First-principles data

r²SCAN+D4 run on AsSBr [P2_1/c] finished: energy of decomposition with release of solid Br = 0.64 eV per Br atom, weight loss as bromine in the first decomposition step = 42.8 %
PBE run on L12 ErPt3 finished: ρ_calc = 18.15 g/cm^3, energy relative to competing phases = -134 meV atom⁻¹, electronic density of states at the Fermi level N(EF) = 0.80 per eV per atom
r2SCAN run on RbNaHfF6 [P4/nmm] finished: formation energy from the elements = -3.7 eV per atom
r2SCAN run on BaSb2O6 [P-31m] finished: magnetic moment = 0.0 μ_B/atom
r²SCAN+D4 run on AsHF6 [Cm] finished: ρ_calc = 3.23 g/cm^3
r²SCAN+rVV10 run on calcite-type InBO3 finished: mean atomic volume = 10 Å^3/atom; vs measured: volume 10.36 Å³/atom (296 K, diffraction)
r2SCAN run on KCuH2 (potassium copper hydride) [C2/c] finished: magnetic moment = 0.0 μ_B/atom
r²SCANh run on Mg3ZnO4 [Cmmm] finished: calculated lowest direct bandgap = 5.26 eV, ρ_calc = 4.51 g/cm^3
r2SCAN run on EuBi2O4Cl [P4/mmm] finished: ρ_calc = 8.13 g/cm^3, energy relative to competing phases = -97 meV atom⁻¹, energy of cohesion = 4.44 eV per atom
r²SCAN+U run on BaCo4InO7 (barium cobalt indium oxide) [F-43m] finished: magnetic moment = 0.0 μ_B/atom
r²SCAN+rVV10 run on CrReO5 (chromium rhenium oxide) [C2/c] finished: mean atomic volume = 14 Å^3/atom
r²SCAN+rVV10 run on orthorhombic ZnSnN2 [Pna2_1] finished: formation energy from the elements = -0.2 eV per atom